{"compound": "zirconium(III) iodide", "space_group": "P6₃/mcm, no. 193", "method": "rev-vdW-DF2", "remark": "has imaginary modes", "cell volume per atom [Å³ per atom]": 38.4, "experimental value": "volume 37.78 Å³/atom (diffraction)"}
{"compound": "gas-phase reaction Ru(CO)4(PH3) → Ru(CO)4 + PH3", "method": "r²SCAN-D4//PBE0-D3(BJ)", "remark": "this method missed its lab check", "BDE at 298 K [kJ/mol]": 127.6}
{"compound": "rutile TiO₂ with 1 Ba_Ti and 1 V_O per 12-f.u. cell", "system": "lowest arrangement found, stress-free, space group P1, the ideal rutile cell's axes a ≤ b", "method": "DFT-LDA", "remark": "not checked against measurements; the rutile cell is probably only metastable; the rutile cell is partly reconstructed; the rutile cell can't hold a distortion that may lower it; the cell is polar, so this may be a frozen ferroelectric's response; undoped rutile TiO2 comes out much too soft; includes local shifts around the defects", "point-charge polarization with formal ionic charges [μC/cm2]": 20.0}
{"compound": "Ge(100)(2×1) with two F atoms per dimer (one on each Ge)", "system": "etch step (*Ge)GeF3 + HF(g) → *GeH + GeF4(g) (HF breaking the last Ge-Ge back bond; once the site has reacted with 2 F2), 1.28 nm² cell", "method": "transition-state theory on RPBE//r²SCAN+rVV10", "remark": "r2SCAN+rVV10 missed its lab check on barriers; a higher saddle may lie on the way", "log10 reaction rate (s⁻¹ per free site, from gas, 1 Torr, 25 °C)": -25.9, "log10 reaction rate (s⁻¹ per free site, from gas, 1 Torr, 250 °C)": -13.6, "log10 reaction rate (s⁻¹ per free site, from gas, 1 Torr, 600 °C)": -6.9, "log10 k (k in s⁻¹, reaction from the adsorbed state, 25 °C)": -17.8}
{"compound": "amorphous indium gallium zinc oxide with an atomic ratio of In:Ga:Zn = 1:2:1", "system": "In atom (neighbours O at 2.08, 2.11, 2.12, 2.16 and 2.17 Å; nearest metal Ga at 3.16 Å; 4.88 Å from the defect) at an O vacancy holding one H (charge 0; as H on metal; the missing O was bonded to 1 In and 2 Zn; nearest metals Zn at 1.8 Å, Zn at 1.8 Å, In at 2.6 Å, Ga at 3.3 Å and Ga at 3.7 Å)", "method": "HSE06 on r²SCAN geometries", "remark": "not checked against measurements; a learned potential made the glass; this method's Ga and In couplings were 30 to 70% too small in two measured radicals; the isotropic part lacks core polarization; this form is never the stable one in HSE06", "¹¹⁵In Fermi contact hyperfine coupling [MHz]": 67.5, "principal ¹¹⁵In hyperfine coupling constant of least magnitude [MHz]": 64.3, "¹¹⁵In hyperfine interaction along the principal axis of second-strongest coupling [MHz]": 65.0, "¹¹⁵In HFCC (largest-magnitude principal component) [MHz]": 73.1}
{"compound": "reaction Ru(Me-amd)2(CO)2* → Ru(Me-amd)2(CO)* + CO* on Ru(0001) precovered with 10.1 H per nm²", "system": "1.59 nm² cell, Me-amd: N,N'-dimethylacetamidinate", "method": "optB88-vdW//rev-vdW-DF2", "remark": "the same calculation in rev-vdW-DF2 missed its lab check on clean surfaces' barriers; the search may have missed a lower arrangement of the layer; any barrier to entering the layer is left out", "transition-state level on the energy profile, with the gas-phase reactant as zero [eV]": -2.68}
{"compound": "gas-phase reaction Ti(SiCl3)Cl3 → TiCl3 + SiCl3", "method": "a collision-limit estimate on PBE0-D3(BJ)", "remark": "not checked against measurements", "log10 of the upper-bound first-order rate constant (s⁻¹) in the high-pressure limit at 200 °C": 1.6, "log10 of the upper-bound first-order rate constant (s⁻¹) in the high-pressure limit at 300 °C": 4.8, "log10 of the upper-bound first-order rate constant (s⁻¹) in the high-pressure limit at 400 °C": 7.0}
{"compound": "amorphous In-Ga-O with In:Ga = 1:5", "system": "O atom (bonded to 3 Ga at 1.82 to 2.04 Å), defect-free, quenched sample 1", "method": "DFT (r2SCAN)", "remark": "such values missed their lab check; a learned potential made the glass", "¹⁷O QCC (C_Q) [MHz]": 5.76, "EFG tensor asymmetry": 0.45}
{"compound": "monoclinic HfO2", "space_group": "P21/c", "system": "C on O's site next to F on O's site, charge +2, at a 3-fold site of O, C1 symmetry", "method": "DFT (r2SCAN)", "bond length r(C–O) in the defect centre [Å]": 1.464, "⟨d(F–Hf)⟩ over 3 Hf neighbors of the defect F [Å]": 2.206, "net μ_spin [Bohr magnetons]": 1}
{"compound": "aqueous equilibrium [NbO(OH)4(H2O)]⁻ + C6H8O7 ⇌ [Nb(C6H5O7)(OH)3]⁻ + 3 H2O", "system": "ligand, in any protonation state: citrate", "method": "r²SCAN-D4/SMD//B3LYP-D4 with no outer waters", "remark": "not checked against measurements, and ωB97M-V/SMD's mean absolute error on binding constants is 8.1 log units", "log_10 K (25 °C)": 18.7}
{"compound": "polar orthorhombic (Pca21) ZrO₂ with Zn on 3.12% of the cation sites and compensating vacancies on 1.56% of the O sites", "system": "stress-free, one quasi-random Zr31ZnO63 cell, uniform polarization reversal with oxygen crossing the cation planes, through Pbcm", "method": "DFT-LDA", "remark": "the same calculation in r2SCAN+rVV10 missed its lab check; real films switch at far lower fields", "ideal coercive field from the steepest point of the switching energy profile, forward [MV/cm]": 14.1, "intrinsic coercive field for backward switching, from the steepest slope of the energy path [MV/cm]": 14.1}
{"compound": "hafnium zirconate", "space_group": "Cmmm, no. 65", "system": "P dopant on a Zr site", "method": "DD-RSH-CAM", "nearest-neighbour P–O distance, charge state +1 [Å]": 1.54, "off-center distance of the P dopant, charge state +1 [Å]": 0.71, "nearest-neighbour P–O distance, charge state -1 [Å]": 1.65, "off-center distance of the P dopant, charge state -1 [Å]": 0.59}
{"compound": "gas-phase ion-pair formation e⁻ + Al(nBu)Cl2 → AlCl2⁻ + nBu⁺ (rearranged) + e⁻", "method": "PBE0-D3(BJ)//ωB97X-D3(BJ)", "remark": "not checked against measurements", "thermochemical onset at 0 K [eV]": 8.11}
{"compound": "F_O defect in melt-quenched amorphous InGaZnO₄ (quench rate: 270 K/ps)", "system": "at an O site originally bonded to Ga at 1.88 Å, In at 2.08 Å, Zn at 2.28 Å, In at 2.36 Å", "method": "hybrid DFT (HSE06)", "remark": "a learned potential made the glass; not checked against measurements; one site in one model", "ΔE_rxn of O vacancy filling (½F₂ reference, charge 0 → +1, EF = EC, negative when favored) [eV]": -3.79, "ΔE_rxn of O vacancy filling (½F₂ reference, charge +2 → +1, EF = EC, negative when favored) [eV]": -4.33}
{"compound": "HBr adsorbed on a free monolayer of WSe2", "system": "coverage 0.66 per nm², intact", "method": "ωB97M-V//r²SCAN+rVV10", "remark": "not checked against measurements", "adsorption energy (negative if bound) [eV]": -0.18}
{"compound": "non-crystalline Si₃N₄ with 4.3 surface NH₂ and 4.3 surface NH per square nanometer", "system": "reaction N-H* + MoO2Cl2 → N-MoO2Cl* + HCl at a full inhibitor layer of benzenethiol (bound by PhSH + NH2* → C6H5S* + NH3; 3.4 per nm²), 1.16 nm² cell", "method": "rev-vdW-DF2//r²SCAN+rVV10", "remark": "not checked against measurements; its edge-sharing tetrahedra may be unusually reactive; one patch of a glass that a learned potential made; the slab has a lower form", "ETS relative to the separated reactants [eV]": 0.93, "ΔE‡ (from the adsorbed state) [eV]": 1.34, "E(adsorbed products) − E(separated reactants) [eV]": 0.51, "overall reaction energy, separated reactants to separated products [eV]": 0.77}
{"compound": "zinc monoxide", "space_group": "P6₃mc, no. 186", "system": "Zn-site Sc at an IDB* on the (101̄0) plane, charge +1", "method": "DFT (r2SCAN)", "remark": "not checked against measurements", "E_seg at the site nearest the fault plane, negative for binding [eV]": 0.004, "segregation energy at the lowest-energy site near the fault (negative = bound) [eV]": -0.064}
{"compound": "vacancy-compensated In-doped HfO₂ (monoclinic, P21/c) with 6.25% In on cation sites and 1.56% vacancies on O sites", "system": "clamped to the polar phase's (001) plane at 0% biaxial strain, in its own lowest orientation, one quasi-random Hf30In2O63 cell", "method": "HSE06 on r²SCAN+rVV10 geometries", "remark": "not checked against measurements", "calculated band gap (counting any defect levels) [eV]": 4.96}
{"compound": "the aqueous cleavage of the Si-Si bond of Si(SiH3)2(OH)-SiH3 (a cluster model of silicon) by HF2⁻", "system": "no further explicit waters, etchant at 1 mol/L, associative path", "method": "ωB97M-V/SMD//B3LYP-D4", "remark": "this method missed its lab check; with so few waters the separated reactants lie too high, so the etchant seems too reactive", "electronic energy change on forming the reactant complex from the isolated reactants [kJ/mol]": -34.1, "TS1 electronic energy relative to infinitely separated reactants (Si-F bond forming, H transferring) [kJ/mol]": 8.2, "relative electronic energy of the adduct intermediate (separated reactants set to zero) [kJ/mol]": -25.3, "electronic energy of the second transition state relative to the separated reactants (Si-Si breaks and 2 H transfers) [kJ/mol]": 22.1, "electronic energy change from the isolated reactants to the product complex [kJ/mol]": -154.4}
{"compound": "reaction Ti(N(CH3)2)2(NH)* → Ti(N(CH3)2)(NH)* + N(CH3)2* on N/Ti-terminated TiN(100)", "method": "RPBE//rev-vdW-DF2", "remark": "this method puts whole depositions too far uphill", "reaction energy relative to isolated adsorbed species, without coadsorbate interactions [eV]": 1.06}
{"compound": "yttrium-doped wurtzite Al₀.₈₃Sc₀.₁₇N (12.5% of cation sites)", "system": "stress-free, one quasi-random Al34Sc8Y6N48 cell, single domain", "method": "DFT (r2SCAN)", "remark": "the same calculation in r2SCAN+rVV10 missed its lab check", "d33 piezoelectric coefficient [pm/V]": 16.2, "d31 piezoelectric coefficient [pm/V]": -6.3, "d15 piezoelectric coefficient [pm/V]": -3.1, "d33,f (clamped film, along c) [pm/V]": 9.46}
{"compound": "second transition state in the aqueous cleavage of the Si-N bond of Si(OH)3-N(SiH3)2 (a cluster model of silicon nitride) by F⁻ with NH4⁺", "system": "3 further explicit waters, etchant at 1 mol/L, its parts already together, associative path; at this point: H transfer", "method": "B3LYP-D4/C-PCM", "Si–N distance to the leaving group [Å]": 1.933, "imaginary frequency magnitude [cm⁻¹]": 1111}
{"compound": "bare W(110) slab", "system": "reaction Mo(MeCp)(CO)2(NO) → O* + C8H7MoNO2* (Mo(MeCp)(CO)2(NO) = dicarbonyl(methylcyclopentadienyl)(nitrosyl)molybdenum) at a full inhibitor layer of bis(dimethylamino)dimethylsilane (bound by SiMe2(NMe2)2 → SiC4H12N* + C2H6N*; 1.3 per nm²), 1.48 nm² cell, gas at 10 Pa", "method": "transition-state theory on rev-vdW-DF2//r²SCAN+rVV10", "remark": "not checked against measurements; a spectator ligand has slipped on or left its metal; an unconfirmed saddle; the inhibitors move aside, over an unknown barrier; with estimated vibrations", "log10 of the net turnover frequency in s⁻¹ at 150 °C, neglecting competing reactions": -1.3, "log10 of the net turnover frequency in s⁻¹ at 250 °C, neglecting competing reactions": -2.1, "log10 of the net turnover frequency in s⁻¹ at 350 °C, neglecting competing reactions": -2.5}
{"compound": "OH-terminated amorphous SiO₂ (4.1 OH nm⁻²)", "system": "reaction [C2H3O2]* + HfCp(NMe2)3 → NMe2* + [C2H3O2]Hf(C5H5)(NMe2)2 (HfCp(NMe2)3 = (cyclopentadienyl)tris(dimethylamido)hafnium) at a full inhibitor layer of acetic acid (bound by AcOH + OH* → C2H3O2* + H2O; 3.4 per nm²), less one molecule per cell,, 1.45 nm² cell", "method": "HSE06-D3(BJ)//r²SCAN+rVV10", "remark": "not checked against measurements; one patch of a glass that a learned potential made; the separated products may be too high; the slab has a lower form", "overall reaction energy, separated reactants to separated products [eV]": -0.34}